{"compound": "La2NiTiO6", "space_group": "P4/mmm, tetragonal", "system": "under 6 GPa pressure", "method": "rev-vdW-DF2", "density of states within about 0.2 eV of the Fermi energy [states/eV per atom]": 0.188, "degree of spin polarisation around EF [%]": 6.35, "max. atomic spin moment ms [μB]": 0.356, "lab value": "La2NiTiO6 (P21/c) at ambient pressure: ordered moment 2.05 μB (for Ni, 1.5 K, neutron powder diffraction)"}
{"compound": "2H-Ag", "system": "-0.75% equibiaxial strain in (11-20)", "method": "SCC-DFTB (tight binding)", "density of states within about 0.2 eV of the Fermi energy [states/eV per atom]": 0.353, "⟨vF⟩ [10⁵ m/s]": 11.07, "total energy per atom referenced to zero strain [meV/atom]": 0.620, "half-trace of the in-plane stress tensor (compression negative) [GPa]": -0.696}
{"compound": "LaTaO4", "space_group": "P-4m2", "method": "DFT (LDA)", "cell volume per atom [Å^3/atom]": 12.0, "lab value": "LaTaO4 (Cmc21): volume 13.63 Å³/atom (diffraction)"}
{"compound": "ordered In0.5Ga0.5P0.5As0.5", "space_group": "Pmm2, orthorhombic", "method": "PET-OMat-S (machine-learned potential)", "shear modulus (VRH average) [GPa]": 33.55, "aggregate Young's modulus Y (VRH) [GPa]": 84.64, "VRH Poisson's ratio": 0.261, "Vickers hardness (empirical model) [GPa]": 5.066, "polycrystalline longitudinal elastic wave velocity vl [km/s]": 4.646, "transverse elastic wave velocity in the polycrystal [km/s]": 2.641}
{"compound": "ordered Ga0.5In0.5As0.5Sb0.5", "space_group": "Pmm2, orthorhombic", "system": "+2% [010] uniaxial strain", "method": "DFT-PBE", "total energy per atom referenced to zero strain [meV/atom]": 2.553, "axial stress under uniaxial loading (tensile positive) [GPa]": 1.381}
{"compound": "AlSb", "space_group": "Cmcm, orthorhombic", "system": "+1.5% [010] uniaxial strain", "method": "r2SCAN+D3(BJ)+SOC", "remark": "doubtful: it relaxed to a cell whose proportions differ from the given one's by over 8%", "density of states within about 0.2 eV of the Fermi energy [states/eV per atom]": 0.383, "total energy per atom referenced to zero strain [meV/atom]": 0.293, "axial stress under uniaxial loading (tensile positive) [GPa]": 0.450}
{"compound": "PbGeF2I2", "space_group": "R-3m", "method": "rev-vdW-DF2", "calculated density [g/cc]": 6.149, "mean nearest-neighbour (NN) spacing [Å]": 2.800, "a-axis lattice constant [Å]": 4.016, "c-axis lattice parameter [Å]": 33.15, "mean bond length between the F site and its 3 nearest neighbours [Å]": 2.420}
{"compound": "Sn3PbSe2Te2", "space_group": "I4/mmm, tetragonal", "system": "-3% equibiaxial strain in (001)", "method": "PBE+SOC", "cell volume per atom [Å^3/atom]": 29.2}